DFT results

## L12 MnNi3 (Pm-3m), biaxial ε∥ = -2.25%, (001) plane
DFT (LDA) results
density of states within about 0.2 eV of the Fermi energy: 1.059 states/eV per atom
Fermi-surface average of vF: 2.542 10⁵ m/s
near-EF spin polarization: -2.12 %
largest single-site spin moment (m_max): 3.366 μ_B
expt.: unstrained MnNi3 (Pm-3m): ordered moment 3.5 μB (for Mn, roughly)

## cubic lanthanum aluminate, at 3 gigapascals
PBE+D4+SOC results
volume per atom: 10.7 Å3/atom
expt.: LaAlO3 (Pm-3m) at ambient pressure: volume 11.11 Å³/atom (diffraction)

## trigonal Ca3HfTi2O9 (P-3m1)
MACE-MPA-0 (machine-learned potential) results
lowest zone-centre optic mode frequency (negative when imaginary): -179.2 cm-1

## monoclinic HfSnS4 (P21/m), fixed HfTiS4 cell
DFT (r2SCAN) results
computed smallest direct gap: 0.943 eV

## RuSi (P63/mmc), started as wurtzite
DFT-PBE results
enthalpy of formation: -0.03 eV/atom
expt.: RuSi (phase not stated): formation enthalpy -84.5 kJ/mol (298 K)

## trigonal Cd3SeTe2 (P3m1)
DFT (LDA) results
a: 4.452 Å
c: 10.88 Å
theoretical density: 5.968 g/cm³
mean nearest-neighbour (NN) spacing: 2.694 Å
min. Se–1NN distance: 2.610 Å
maximum distance from Se to its first-shell neighbors: 2.672 Å

## tetragonal ZnIn2 (I4/mcm), +1.6% uniaxial strain parallel to [001]
AM05 results
volume per atom: 21.8 Å3/atom

## Cs2SnBr6 (Fm-3m)
DFT (LDA) results
bulk modulus: 19 GPa
expt.: bulk modulus 11 GPa (powder, synchrotron X-ray diffraction to 20 GPa)

## cubic CsRb3H4 (Pm-3m), -0.75% uniaxial strain parallel to [110]
DFT-PBEsol results
theoretical density: 2.988 g/cm³
mean nearest-neighbour (NN) spacing: 3.009 Å
min. Rb–1NN distance: 3.009 Å
maximum distance from Rb to its first-shell neighbors: 3.018 Å
mean strain normal to the load axis: 0.174 %

## SnGe2Si3N8 (Pm), -2.4% biaxial strain in the (010) plane
HSE06@PBE results
computed smallest direct gap: 3.972 eV

## 3R-molybdenum disulfide (R3m), +1.6% uniaxial strain parallel to [11-20]
GW (G0W0 from PBE) results
computed energy gap: 1.11 eV

## orthorhombic HfWSiPd (Pmmm), at 10 gigapascals
SevenNet-l3i5 (machine-learned potential) results
remark: doubtful: it relaxed to a cell whose proportions differ from the given one's by over 8%; without LO-TO splitting
highest phonon wavenumber at q = 0 (without LO–TO splitting): 286 cm-1

## orthorhombic NaInClBr (Amm2)
rev-vdW-DF2 results
hole effective mass (harmonic mean over directions): 0.635 mₑ

## La2PbSnO6 (P4/mmm)
SevenNet-l3i5 (machine-learned potential) results
lowest zone-centre optic mode frequency (negative when imaginary): -238.1 cm-1

## PtPI, 2D form, biaxially strained in plane by +1%
PET-MAD-S 1.6 (machine-learned potential) results
strain energy: 1.991 meV per atom
avg. in-plane σ2D (tension > 0): 0.826 N/m

## Mn2CoCuSb2 (R3m)
DFT (LDA) results
remark: doubtful: it includes the strain energy of another functional's geometry
enthalpy of formation: 0.15 eV/atom

## rhombohedral CdSiSeTe2 (R3m), biaxial ε∥ = -1.2%, (0001) plane
DFT (LDA) results
remark: doubtful: the k-mesh, or the interpolation on it, may be too coarse
density of states within about 0.2 eV of the Fermi energy: 0.373 states/eV per atom

## alpha-germanium nitride
LAK results
remark: doubtful
hole effective mass (harmonic mean over directions): 1.447 mₑ

## orthorhombic LaHfCoAu (Amm2)
DFT-PBEsol results
computed energy gap: 0.00 eV

## orthorhombic Ni3Ag3Sn2 (Pmm2), biaxial ε∥ = +0.5%, (010) plane
DFT-PBEsol results
volume per atom: 15.3 Å3/atom

## wurtzite InN (P63mc)
PBE+D3(BJ) results
volume per atom: 16.2 Å3/atom
expt.: volume 15.39 Å³/atom (diffraction)

## monoclinic SnWS2Se2 (Cm)
DFT (r2SCAN) results
remark: doubtful: it includes the strain energy of another functional's geometry
enthalpy of formation: -0.40 eV/atom

## rhombohedral CrNbCN (R3m)
DFT-PBEsol results
magnetization M: 0.49 Bohr magnetons per atom

## cubic yttrium platinum antimonide (F-43m)
CHGNet 0.3.0 (machine-learned potential) results
volume per atom: 24.2 Å3/atom
expt.: volume 23.05 Å³/atom (diffraction)

## trigonal SnSi7C8 (P3m1), -3% uniaxial strain parallel to [0001]
GFN1-xTB (tight binding) results
strain energy: 13.78 meV per atom
tension-positive uniaxial stress: -12.85 GPa

## rhombohedral InGa4Al3Sb8 (R3m), biaxial ε∥ = +1.2%, (10-10) plane
PET-MAD-S 1.6 (machine-learned potential) results
strain energy: 2.680 meV per atom
half-trace of the in-plane stress tensor (compression negative): 1.147 GPa

## gallium phosphide, fixed InP cell
GFN1-xTB (tight binding) results
longitudinal acoustic velocity (polycrystalline average): 4.633 km/s
transverse wave speed cT in a polycrystalline solid: 2.997 km/s
θD^el: 327.8 K
expt.: unstrained GaP (sphalerite, F-43m): Debye temperature 446 K

## orthorhombic HfTaSi2 (Pmmm)
MACE-MPA-0 (machine-learned potential) results
modulus of rigidity (Hill average): 54.14 GPa
E_VRH: 144.3 GPa
Voigt-Reuss-Hill Poisson ratio ν_VRH: 0.333
longitudinal acoustic velocity (polycrystalline average): 4.554 km/s
transverse wave speed cT in a polycrystalline solid: 2.281 km/s
θD^el: 298.8 K

## trigonal aluminum antimonate (P3121), at 3 gigapascals
DFT-PBE results
volume per atom: 14.6 Å3/atom

## monoclinic Mg2CdZnO4 (Pm), biaxial ε∥ = -0.8%, (001) plane
AM05 results
electron effective mass m*: 0.25 mₑ

## SnSiO4 (Cmmm)
PET-OMat-S+D3(BJ) (machine-learned potential) results
lowest zone-centre optic mode frequency (negative when imaginary): 118.4 cm-1

## trigonal TaNbCN (P3m1), biaxial ε∥ = +2.4%, (0001) plane
DFT-PBEsol results
computed energy gap: 0.00 eV